{"compound": "MoCaSr₂O₆", "space_group": "C2/m", "method": "SevenNet-0+D3(BJ) (machine-learned potential)", "volume per atom [Å^3/atom]": 14.0, "lab value": "MoCaSr2O6 (P21/c): volume 13.79 Å³/atom (diffraction)"}
{"compound": "barium disilicide", "space_group": "P6₃/mmc", "method": "HSE06", "DOS within ~0.4 eV of EF [states/eV per atom]": 0.231}
{"compound": "CsClF₆", "space_group": "R-3", "method": "r2SCAN", "remark": "doubtful", "average electron effective mass [m_0]": 3.20}
{"compound": "SnTa₄C₂P", "space_group": "P-6m2", "method": "r2SCAN", "basal-plane resistivity due to electron-phonon scattering at 300 K [uOhm cm]": 20.59, "e-ph resistivity at 300 K (I ∥ c) [uOhm cm]": 47.81, "e-ph coupling constant": 0.573, "electronic mean free path ℓ at 300 K [nm]": 5.229}
{"compound": "lutetium monotelluride", "space_group": "P-6m2", "method": "r2SCAN", "volume per atom [Å^3/atom]": 27.8, "lab value": "LuTe (Fm-3m): volume 26.48 Å³/atom (diffraction)"}
{"compound": "potassium metaphosphate", "space_group": "R3m", "method": "SCAN", "volume per atom [Å^3/atom]": 16.4, "lab value": "KPO3 (Pnma): volume 17.11 Å³/atom (diffraction)"}
{"compound": "CoPd2Al3", "space_group": "P-3m1", "method": "PBEsol", "incompressibility [GPa]": 176}
{"compound": "HfSe2I2", "space_group": "C2/m", "method": "DSH", "calculated lowest direct band-gap energy E_dir [eV]": 2.645}